NiRu3 [Pm-3m]
functional: GGA-PBEsol
DOS within ~0.4 eV of E_F: 1.337 states/eV per atom
arithmetic mean of the Voigt and Reuss shear moduli: 166.5 GPa
modulus of elasticity (Hill average): 424.3 GPa
maximum zone-centre vibrational frequency of the computational cell: 205.5 cm^-1
unscreened plasma energy averaged over polarisation directions: 7.646 eV
⟨ρλ⟩ (orientational average): 4.447 10⁻¹⁶ Ω m²

In2AlGaS6 [R3]
functional: LDA
heat of formation: -0.82 eV/atom

10H-PbI2 [P3m1], sheet, 2 layers
functional: r2SCAN+rVV10
EA: 3.78 eV

YNbO4 [P2/c]
functional: WC
computed VBM–CBM gap: 3.39 eV
observed: YNbO4 (C2/c): band gap = 4.1 eV (powder, absorption edge and luminescence excitation)

rutile SnO2 [P42/mnm]
functional: revPBE
computed smallest valence-to-conduction band gap at the same k-point: 0.801 eV
observed: band gap = 3.5 eV (rutile)

KNa2AsO4 [I-42m], (100)-oriented surface, 5.7 Å film
functional: r²SCAN
VBM depth below vacuum: 6.19 eV

PdNiSi2 [Pmc21], Li substituting for Pd, 12.5% Li
functional: LDA
DOS within ~0.4 eV of E_F: 0.286 states/eV per atom

TaTi3Si4 [Pmmm], arsenic atom occupying a silicon lattice site (As_Si) (site 2 of 2), 6.25% As
functional: SCAN
DOS within ~0.4 eV of E_F: 0.536 states/eV per atom

B20 CoSi [P213], (001)-oriented surface, 4.4 Å film
functional: GGA-PBE
remark: doubtful: it includes the strain energy of another functional's geometry
specific surface energy: 1.84 J/m^2

CuAu2 [C2/c], (001)-oriented surface, 6.8 Å film
functional: GGA-PBEsol
average nearest-neighbour interatomic distance: 2.700 Å
distance between the top and bottom atomic planes of the slab: 4.646 Å
shortest nearest-neighbor distance: 2.666 Å

Sn2Pb3Se4Te [I4mm], neutral Te-on-Pb antisite (next to 2 Se and 4 Te), 30-atom cell, from the pure elements
functional: SevenNet-l3i5 (machine-learned potential)
ΔE_f: 1.03 eV

hR3-CaSi2, germanium atom occupying a silicon lattice site (Ge_Si), under -1.2% of biaxial strain in the (0001) plane, 1 in 32
functional: GGA-PBEsol
substitution energy E_sub: -0.10 eV

Fe [Fm-3m]
functional: SevenNet-0 (machine-learned potential)
cell volume per atom: 10.7 Å³ per atom
observed: Fe (Im-3m): volume = 11.76 Å³/atom (298 K, diffraction)

FeAs2 [Pnnm], (100)-oriented surface, 5.2 Å film
functional: GGA-PBEsol
specific surface energy: 1.36 J/m^2

HfSn2N4 [P21/m]
functional: r²SCAN
density: 6.816 g/cm3
average nearest-neighbour interatomic distance: 2.040 Å
lattice parameter a: 8.361 Å
unit cell dimension b: 3.467 Å
length of lattice vector c: 8.787 Å
lattice parameter β (conventional cell): 115.5 °

RuAl2 [I4/mmm]
functional: GGA-PBEsol
remark: doubtful: it includes the strain energy of another functional's geometry
heat of formation: -0.65 eV/atom

GaAl2P2As [Imm2], (010)-oriented surface, 11.8 Å film
functional: GGA-PBE
computed VBM–CBM gap: 1.07 eV

MgTiCo6C2 [P4/mmm]
functional: r²SCAN
DOS within ~0.4 eV of E_F: 0.590 states/eV per atom

VSb2 [I4/mcm], (101)-oriented surface, 4.2 Å film
functional: PET-OMat-S (machine-learned potential)
specific surface energy: 0.75 J/m^2

TaNbN2 [P-6m2], (11-20) surface, 8.9 Å film
functional: GGA-PBE
average nearest-neighbour interatomic distance: 2.118 Å
distance between the top and bottom atomic planes of the slab: 7.407 Å
shortest nearest-neighbor distance: 2.017 Å

Li3PSeS3 [Cm]
functional: PBE+D3(BJ)
remark: doubtful: it includes the strain energy of another functional's geometry
ΔE_mix vs. I-42m Li3PS4 and I-42m Li3PSe4: 2.110 meV per atom

antifluorite K2S, (111)-oriented surface, 8.6 Å film
functional: LAK
EA: 1.03 eV

LaY2AlO6 [R3]
functional: revTPSS
remark: doubtful: it includes the strain energy of another functional's geometry
heat of formation: -3.28 eV/atom

Cd2PI [R3m], (11-20)-oriented surface, 4.3 Å film
functional: PBE+D3
specific surface energy: 0.35 J/m^2